Crystal  Space group  System  expt.  Theory  Result
germanium diiodide  #227  -  GeI2 (P-3m1): band gap = 2.59 eV (optical measurement)  hybrid DFT (HSE06)  computed minimum vertical gap between the valence and conduction bands 3.01 eV
HfC₂O₅  #2  without spin polarization  -  r2SCAN+rVV10  ρ 4.79 g/cm^3; E_coh 6.67 eV/atom; electronic DOS g(EF) 0.008 per eV per atom